{"formula": "WO9Se3", "sg": "Cc", "xc": "r2SCAN+rVV10", "cell volume per atom [Å3/atom]": 14.3}
{"formula": "La4As2SeS", "sg": "Imma", "xc": "r2SCAN+rVV10", "cell volume per atom [Å3/atom]": 28.1}
{"formula": "MgCu3Zn9", "sg": "C2/m", "xc": "r2SCAN meta-GGA", "cell volume per atom [Å3/atom]": 14.1}
{"formula": "In2MgF4", "sg": "I4/mmm", "xc": "r2SCAN meta-GGA", "cell volume per atom [Å3/atom]": 16.5}
{"formula": "Ir2Hf2Ca", "sg": "I4/mmm", "xc": "r2SCAN meta-GGA", "cell volume per atom [Å3/atom]": 21.9}
{"formula": "In5RhPa", "sg": "P4/mmm", "xc": "r2SCAN meta-GGA", "cell volume per atom [Å3/atom]": 23.1}
{"formula": "NbTa11", "sg": "Cmmm", "xc": "r2SCAN meta-GGA", "cell volume per atom [Å3/atom]": 18.1}
{"formula": "Pd14Ag2Te9", "sg": "I4/m", "xc": "r2SCAN meta-GGA", "cell volume per atom [Å3/atom]": 19.5, "expt.": "volume 18.98 Å³/atom (diffraction)"}